{"compound": "Sb4Te3", "space_group": "R-3m, No. 166", "system": "-3% uniaxial strain along [11-20]", "method": "HSE06 hybrid DFT", "computed VBM–CBM gap [eV]": 0.00}
{"compound": "1T-PdSe2", "system": "+3.6% shear strain between [0001] and [1-100]", "method": "WC", "computed VBM–CBM gap [eV]": 0.00, "observed": "unstrained PdSe2 (layered pentagonal, Pbca): band gap 0.5 eV (optical transmission and reflection)"}